DFT results

Q: What does DFT (r2SCAN) give for Li3Nb7Pd2 in P4/mmm?
A: The net spin moment is 0.00 μB per atom.

Q: What does DFT (r2SCAN) give for LaSbSiO6 in P6322 (temperature: 300)?
A: The largest principal value of the r2SCAN BTE lattice thermal conductivity tensor at 300 K is 11.51 W/m-K, the average lattice thermal conductivity κL at 300 K without isotope scattering (Boltzmann transport equation, r2SCAN) is 11.13 W/m-K, the 4-phonon to total scattering rate ratio for heat-carrying modes (phonon BTE, r2SCAN, 300 K) is 2.6 %, the r2SCAN BTE mean free path Λ50 at 50% thermal conductivity accumulation at 300 K is 50.8 nm, the phononic thermal conductivity κph parallel to the crystallographic a axis at 300 K from the BTE at the r2SCAN level is 11.51 W/m-K and the phonon thermal conductivity along b at 300 K from r²SCAN Boltzmann transport calculations is 11.51 W/m-K.

Q: What does DFT (r2SCAN) give for ZnGeN2 (zinc germanium dinitride) in Pca2_1?
A: The formation enthalpy is -0.32 eV/atom.

Task: estimate the Boltzmann equation in r²SCAN result for β-B2O3 in Cmc21 (temperature: 300).
Answer: avg. lattice thermal conductivity (LTC) at 300 K with the r2SCAN meta-GGA 109.8 W/m-K, lowest directional κL at 300 K (r2SCAN, phonon BTE) 98.46 W/m-K, lattice thermal conductivity anisotropy ratio κ_max/κ_min at 300 K (BTE, r2SCAN) 1.19, mean relative phonon linewidth at 300 K (BTE, r2SCAN) 0.35 % and fraction of the phonon thermal conductivity carried by interband tunneling at 300 K (r2SCAN BTE) 0.27 %
As measured, B2O3 (amorphous) has a thermal conductivity of 0.58 W/(m K) (300 K).

Task: estimate the DFT (r2SCAN) result for PdPt9Sb2Se6 in P1.
Answer: atomic volume 19.5 Å³/atom

Task: estimate the r²SCAN+rVV10 result for Be5Al13C4N11 in P3m1.
Answer: net spin moment 0.00 μB per atom

Q: What does DFT (r2SCAN) give for Nb6Si5 in Ibam?
A: The ρ is 6.71 g/cm3, the energy above the lowest-energy combination of other phases is 52 meV atom⁻¹, the atomization energy per atom is 6.26 eV/atom and the DOS at the Fermi level is 0.51 per eV per atom.

Q: What does DFT (r2SCAN) give for MgSc5O8 in R-3m?
A: The formation enthalpy is -3.54 eV/atom.

Q: What does r²SCAN+rVV10 give for Na2HgCl4 (disodium tetrachloromercurate) in Cmmm?
A: The net spin moment is 0.00 μB per atom.

Q: What does DFT (r2SCAN) give for Gd2Si2O7 (gadolinium disilicate) in C2/m (temperature: 300)?
A: The 4-phonon to total scattering rate ratio for heat-carrying modes (phonon BTE, r2SCAN, 300 K) is 15.4 % and the r2SCAN BTE mean free path Λ50 at 50% thermal conductivity accumulation at 300 K is 34.5 nm.

Q: What does r²SCAN+rVV10 give for MgHgSn2P4 in I-4?
A: The maximum acousto-optic figure of merit M2 for longitudinal waves is 57.81 10⁻¹⁵ s³/kg, the max. Brillouin FOM (n⁷p²/ρv) is 780 10⁻⁹ m² s/kg, the pressure coefficient of the mean refractive index is -20.67 10⁻³ per GPa and the maximum stress-optic coefficient is 30.39 per TPa.

Task: estimate the DFT (r2SCAN) result for B4C (tetraboron carbide) in Cm.
Answer: formation enthalpy -0.13 eV/atom
In the lab, B4C (R-3m) shows a formation enthalpy of -17.1 kcal/mol (298 K).

Q: What does DFT (r2SCAN) give for ZnAlON in P3m1?
A: The r2SCAN-calculated ε_inf is 4.10.

Task: estimate the r²SCAN+rVV10 result for Ni2Rh2Ir in C2/m.
Answer: formation enthalpy 0.03 eV/atom

Q: What does DFT (r2SCAN) give for ZnAlSbTe in Pca21?
A: The formation enthalpy is -0.40 eV/atom.

Task: estimate the r²SCAN+rVV10 result for IrGe2 in Fm-3m.
Answer: net spin moment 0.00 μB per atom

Q: What does hybrid DFT (HSE06) give for KF in Fm-3m?
A: The calculated energy band gap is 8.26 eV.
In the lab, it shows a band gap of 10.9 eV.

Q: What does r²SCAN+rVV10 give for Zn2InPSe2 in Imm2?
A: The formation enthalpy is -0.64 eV/atom.

Task: estimate the HSE06+D3 result for WMoSe2S2 in P-3m1.
Answer: net spin moment 0.00 μB per atom

Q: What does DFT (r2SCAN) give for LiWSbO6 in R3?
A: The bulk modulus K is 124 GPa.

Q: What does DFT (r2SCAN) give for the (0 0 1) face of olivine-type Mn2GeTe4 (remark: perhaps lowered by a distortion)?
A: The surface energy is 0.38 J/m².

Q: What does DFT (r2SCAN) give for post-perovskite magnesium metasilicate?
A: The r2SCAN-calculated ε_inf is 3.18.
Experimentally, MgSiO3 (Pbca) has an electronic permittivity of 2.76 (along a, 60 K, polarised infrared reflectance).

Task: estimate the DFT (r2SCAN) result for NaCa3Ni4H12 in Im-3m.
Answer: formation enthalpy -0.46 eV/atom

Q: What does DFT (PBEsol) give for Nb2ON2F in Cmmm?
A: The shear modulus of elasticity is 136 GPa and the elastic modulus (E) is 347 GPa.